HISS run on Ag2ZnSiS4 (I-4), +0.8% uniaxial strain along [110] finished: volume = 20.9 Å³ per atom
HSE06 run on intermetallic TiRhCo₂ (P4/mmm) finished: density of states within about 0.4 eV of the Fermi level = 0.539 states/eV per atom
DD-PBE0 run on scandium bismuth sulfide ScBi₃S₆ (R-3) finished: calculated band gap = 2.38 eV
rVV10 run on intermetallic Mg₃Zr₂ (R-3m), ε_biax = +1% in the (0001) plane finished: calculated band gap = 0.00 eV
LDA run on Sc2N (P63mc) finished: density of states within about 0.2 eV of the Fermi level = 0.848 states/eV per atom
TM run on titanium sulfide Ti₂S₃ (R-3m) finished: calculated band gap = 0.00 eV
PBEsol run on tungsten molybdenum silicide W₂MoSi₆ (Fmmm) finished: calculated band gap = 0.00 eV
r2SCAN run on TaNaCs₂TeSe₃ (Cm) finished: hole mass (harmonic mean over directions) = 1.110 m_e, highest zone-centre vibration of the computed cell = 277.5 cm⁻¹, energy of mixing from Cs2NaTaSe4 and Cs2NaTaTe4 in the I-42m structure = -1.068 meV/atom
TM run on Hg₄S₂SeTe (C2/m) (remark: doubtful: it includes the strain energy of another functional's geometry) finished: energy of formation = -0.05 eV per atom
B3PW91 run on GaAlAsSb (Cc) (remark: doubtful: it includes the strain energy of another functional's geometry) finished: energy of mixing from Al2AsSb and Ga2AsSb in the I-42d structure = 2.900 meV/atom
MACE-MPA-0 (machine-learned potential) run on HfRuCuSi2 (I-4m2), +0.75% biaxial strain in the (001) plane (remark: without LO-TO splitting) finished: top optical phonon = 467 cm⁻¹
N12 run on SiO₂ (Pna2₁) finished: volume = 15.9 Å³ per atom [measured: SiO2 (P3221): volume 12.56 Å³/atom (diffraction)]